Formula; Symmetry; System; Functional; Remark; Result; expt.
Cd2 Hg1 S2 Se1; Cmc2_1; -; DD-RSH-CAM with spin-orbit coupling; -; calculated Eg 1.75 eV; -
As1 Se2 Si1 Zr2(001) surface; P-4m2; -; r²SCAN; -; work function Φ 4.62 eV; -
TaPd5; C2/m; slab: large; RPBE; −0.98 eV and −1.04 eV on other faces; Ead of O using RPBE -0.31 eV; -
L12 MnPd3; Pm-3m; -; r²SCAN; -; V/N 14.8 Å³/atom; MnPd3 (I4/mmm): volume = 14.83 Å³/atom (diffraction)
As2 Mn1 Sr2; Cmc2_1; -; r²SCAN+rVV10; -; incompressibility 47 GPa; -
Ba2 La2 O5; Pnma; -; HSE; -; calculated Eg 3.96 eV; -
As7 In32 P24 Ru1; P1; -; HSE; -; calculated Eg 1.35 eV; -
Sc2Co5B4; Pbam; -; r²SCAN; -; "shear modulus G 132 GPa; Young modulus 329 GPa"; -
paramelaconite (Cu4O3); -; (112) face; the study of adsorption in BEEF-vdW (on RPBE's structures); -; "BEEF-vdW error estimate for E_ads(O) 0.28 eV; Bayesian error estimate for the OH adsorption energy (BEEF-vdW) 0.22 eV; BEEF-vdW ensemble spread of the difference between the O* and OH* binding energies 0.16 eV"; -
S1 Sc3; Cmcm; -; r²SCAN; -; "shear modulus G 50 GPa; Young modulus 122 GPa"; -
C6 Nb5 Ti1; C2/m; chromium dissolved at low concentration; LDA; -; "E_sol(Cr) 0.88 eV; chromium solution energy E_sol at saturation 1.26 eV; relaxation volume of the Cr solute -4.6 Å3"; -
K16Si8TeSe7S16; Cm; -; r²SCAN+rVV10; -; V/N 28.3 Å³/atom; -